formula & symmetry & system & theory & remark & εs & observed \\
\hline
thenardite (Na2SO4) & Fddd & - & r²SCAN+D3 & - & 5 & static permittivity = 7.9 (298 K) \\
perovskite KZnF3 & - & - & PBE0 & - & 9 & static permittivity = 8.6 (single crystal, infrared reflectivity at room temperature) \\
GdFeO3 & Pnma, No. 62 & - & BLYP & - & 77 & - \\
scheelite-type SrWO4 & - & - & GGA-PBEsol & - & 9 & static permittivity = 8.1 (scheelite, ceramic, microwave frequency) \\
rutile MnF2 & P42/mnm & - & revPBE+D3 & D3 may have made this false & 9 & - \\
NaCl-type TmTe & - & 4f in valence & PBEsol+U & - & 15 & static permittivity = 7.2 \\
cristobalite-like BPO4 & - & - & HSE06+D3 & - & 5 & - \\
zircon-type ZrSiO4 & - & - & RPBE & - & 15 & static permittivity = 12 (zircon, 293 K) \\
Li2GeO3 & Cmc2_1, No. 36 & - & PBE0 & - & 6 & static permittivity = 6.36 (powder, Hakki-Coleman microwave resonator) \\
Na2MoO4 & Fd-3m & - & r²SCANh & - & 6 & static permittivity = 4.1 (α, ceramic, at 13.394 GHz, sintered at 660 °C) \\
Ba(N3)2 & P2_1/m, No. 11 & - & RPBE & - & 10 & static permittivity = 7.7 \\
bismuthinite (Bi2S3) & - & - & HSE & - & 59 & static permittivity = 100 (single crystal) \\